compound  symmetry  system  theory  remark  result  experimental value
In3AlN4  R3m  -  DFT (PBEsol)  -  calculated density 6.250 g/cm3; mean distance to the closest neighbouring atom 2.051 angstrom; lattice constant a 3.414 angstrom; c-axis length 33.76 angstrom; ⟨dNN⟩ (Al site, 4-fold coordination) 1.996 angstrom  -
tetragonal K2SnCl6  -  uniaxial strain ∥ [001]: +3%, transverse dimensions constant  rSCAN  doubtful  reciprocal of the direction-averaged inverse hole effective mass 2.495 m_e  -
GeSi9  Cm  +2% uniaxial strain along [010], other dimensions held  HSE06@PBE  -  theoretical band-gap energy 1.0 eV  -
Hg2AsI  R3m  in the Cd2AsI lattice  DFT (PBEsol)  -  density of states within about 0.2 eV of the Fermi energy 0.091 states/eV per atom  -
wurtzite GaAs  -  -  PBE+D3  -  lowest zone-centre optic mode frequency (negative when imaginary) 52.93 cm⁻¹  -
GeSi3  Cm  +0.75% uniaxial strain along [100]  Tersoff (force field)  -  volume 21 A^3/atom  -
AlAs  -  -  DFT (PBE)  -  volume 24 A^3/atom  volume = 22.67 Å³/atom (diffraction)
hexagonal La2O3  -  ε_biax = +1% in the (0001) plane  SevenNet-0 (machine-learned potential)  -  volume 17 A^3/atom  unstrained La2O3 (Ia-3): volume = 18.62 Å³/atom (diffraction)
PbSi3C4  P3m1  +0.75% uniaxial strain along [11-20]  DFT (PBE)  -  volume 12 A^3/atom  -
LaBiIn2O6  P-3m1  ε_biax = -1.6% in the (0001) plane  PET-OMat-S (machine-learned potential)  -  elastic strain energy 4.551 meV/atom; mean biaxial stress (tension positive) -2.945 GPa  -
BaPbSn2O6  Amm2  +1.6% biaxial strain in the (001) plane, other dimensions held  DFT (PBE)  -  mean distance to the closest neighbouring atom 2.202 angstrom; d_min(Pb–first shell) 2.402 angstrom; maximum first-shell Pb–neighbour separation r_max 2.402 angstrom  -
Pb4SSeTe2  -  ultrathin sheet  r2SCAN meta-GGA  doubtful  electron affinity χ 4.0 eV  -